{"compound": "MgCdZnO3", "space_group": "P3m1", "method": "DFT-PBEsol", "volume per atom [Å³ per atom]": 13.2}
{"compound": "TiCr2NbO8", "space_group": "Cmmm", "method": "optB88-vdW", "electronic DOS in a window of about ±0.4 eV centered on the Fermi energy [states/eV per atom]": 0.250, "spin polarization near EF [%]": 99.48, "highest spin magnetic moment among all atomic sites [μ_B]": 2.362}
{"compound": "ordered In0.25Al0.75Sb", "space_group": "R3m", "method": "PET-OMat-S (machine-learned potential)", "remark": "without LO-TO splitting", "ω_max(Γ) [cm⁻¹]": 313}
{"compound": "ZrTi2MoN4", "space_group": "R3m", "method": "PET-MAD-S 1.6 (machine-learned potential)", "bulk elastic modulus [GPa]": 244}
{"compound": "Fe7PtPd6", "space_group": "P4/mmm", "method": "EAM (force field)", "frequency of the lowest Γ-point optical mode (negative values denote imaginary frequencies) [cm⁻¹]": 34.18}
{"compound": "Cd3Zn3STe5", "space_group": "Cm", "system": "-1.5% biaxial strain in the (001) plane, other dimensions held", "method": "HSE06@PBE", "theoretical lowest direct bandgap [eV]": 1.493}
{"compound": "K4ZrCO6", "space_group": "Imm2", "method": "DFT-PBEsol", "me* [m₀]": 0.58}
{"compound": "CoPd3Cu2Sn6", "space_group": "P-3m1", "system": "-3% uniaxial strain along [0001]", "method": "DFT-PBEsol", "strain averaged over the two transverse directions [%]": 1.016}
{"compound": "W3Ni2", "space_group": "Immm", "system": "fixed Fe3Ni2 cell", "method": "WC", "electronic DOS in a window of about ±0.2 eV centered on the Fermi energy [states/eV per atom]": 0.726}
{"compound": "ordered InP0.25As0.75", "space_group": "Pm", "method": "DFT-PBEsol", "formation energy [eV per atom]": -0.19}
{"compound": "HfN", "space_group": "P63/mmc", "expt.": "HfN (Fm-3m): plasma energy 7.3 eV (film, 295 K, Drude-Lorentz fit to published optical spectra), plasma energy 8.09 eV (film, 295 K, Drude-Lorentz fit to published optical spectra)", "method": "DFT-PBE", "electronic DOS in a window of about ±0.2 eV centered on the Fermi energy [states/eV per atom]": 0.262, "mean magnitude of the group velocity on the Fermi surface [10⁵ m/s]": 4.991, "Drude plasma energy ħω_p averaged over directions [eV]": 5.353, "Drude plasma frequency for light polarized in the basal plane [eV]": 3.744, "bare c-axis plasma frequency ωp,c [eV]": 7.611, "direction-averaged resistivity scaling figure of merit (ρ0λ) [10⁻¹⁶ Ω m²]": 12.64}
{"compound": "Ga5P2As2Sb", "space_group": "I-4m2", "method": "PET-OMAD-S (machine-learned potential)", "frequency of the lowest Γ-point optical mode (negative values denote imaginary frequencies) [cm⁻¹]": 51.31}
{"compound": "LuBiAl2O6", "space_group": "P4/mmm", "method": "MACE-MPA-0 (machine-learned potential)", "formation energy [eV per atom]": -2.72}
{"compound": "zinc-blende GaAs", "expt.": "volume 22.59 Å³/atom (diffraction)", "method": "bond-order (force field)", "volume per atom [Å³ per atom]": 22.7}
{"compound": "HfTaPd2Si4", "space_group": "Pm", "method": "DFT-PBE", "electronic DOS in a window of about ±0.2 eV centered on the Fermi energy [states/eV per atom]": 0.316}
{"compound": "Pb2ZrTiO6", "space_group": "P4/mmm", "system": "at 3 GPa", "method": "DFT-PBE", "hole eff. mass (directional harmonic avg.) [m₀]": 0.453}
{"compound": "L10 FeNi", "expt.": "volume 11.49 Å³/atom (diffraction)", "method": "EAM (force field)", "volume per atom [Å³ per atom]": 11.3}
{"compound": "Ag3Cu2NiSn2", "space_group": "Amm2", "system": "-2.25% isotropic strain within the (010) plane", "method": "optB88-vdW", "volume per atom [Å³ per atom]": 17.0}
{"compound": "GeSiC2", "space_group": "P3m1", "method": "DFT-PBEsol", "frequency of the lowest Γ-point optical mode (negative values denote imaginary frequencies) [cm⁻¹]": 201.8}
{"compound": "VNbTe4", "system": "two-dimensional crystal", "method": "DFT-PBEsol", "electronic DOS in a window of about ±0.2 eV centered on the Fermi energy [states/eV per atom]": 0.556, "spin polarization near EF [%]": 1.22, "highest spin magnetic moment among all atomic sites [μ_B]": 1.076}
{"compound": "NaAg3Cl4", "space_group": "P-43m", "method": "GFN1-xTB (tight binding)", "volume per atom [Å³ per atom]": 26.8}
{"compound": "GaTe", "system": "two-dimensional crystal, uniaxial ε = +1.5% along the shortest lattice translation", "method": "DFT-PBEsol", "E_strain [meV/atom]": 1.267, "uniaxial stress (tension positive) [N/m]": 0.838}
{"compound": "ordered GaP0.75Sb0.25", "space_group": "R3m", "method": "GFN1-xTB (tight binding)", "remark": "without LO-TO splitting", "ω_max(Γ) [cm⁻¹]": 338}
{"compound": "ordered In0.5Al0.5P", "space_group": "P-4m2", "system": "ε_[001] = +2%, uniaxial", "method": "GFN1-xTB (tight binding)", "E_strain [meV/atom]": 1.525, "uniaxial stress σ (positive in tension) [GPa]": 1.054}
{"compound": "VSn2S6", "space_group": "P-3m1", "system": "-2% isotropic strain within the (0001) plane", "method": "PBE+D3(BJ)", "out-of-plane strain ε⊥ for the (0001) orientation [%]": 1.727}
{"compound": "HgZnSTe", "space_group": "R3m", "system": "at 8 gigapascals", "method": "PET-MAD-S 1.6 (machine-learned potential)", "volume per atom [Å³ per atom]": 24.2}
{"compound": "Au2InSn2Sb", "space_group": "P-4m2", "method": "LAK", "theoretical electronic band gap [eV]": 0.00}
{"compound": "SiIn", "space_group": "P63mc", "method": "DFT (LDA)", "volume per atom [Å³ per atom]": 25.4}
{"compound": "ordered W0.25Mo0.75O3", "space_group": "Pm", "system": "shear strain of +5.4% between the [100] and [001] directions", "method": "rev-vdW-DF2", "average nearest-neighbor distance [Å]": 1.778, "d_min(O–first shell) [Å]": 1.680, "longest center-to-vertex distance in the O coordination polyhedron [Å]": 1.955}
{"compound": "Ru2Co3Au3", "space_group": "P4mm", "method": "MS2", "remark": "doubtful: it includes the strain energy of another functional's geometry", "formation energy [eV per atom]": 0.24}
{"compound": "AsGa2BN4", "space_group": "Pm", "system": "fixed InGa2BN4 cell", "method": "DFT-PBE", "average nearest-neighbor distance [Å]": 1.810, "average distance from the As site to its 4 nearest neighbors [Å]": 2.177}
{"compound": "FePt3Ni2", "space_group": "Pmmm", "method": "EAM (force field)", "remark": "without LO-TO splitting", "ω_max(Γ) [cm⁻¹]": 242}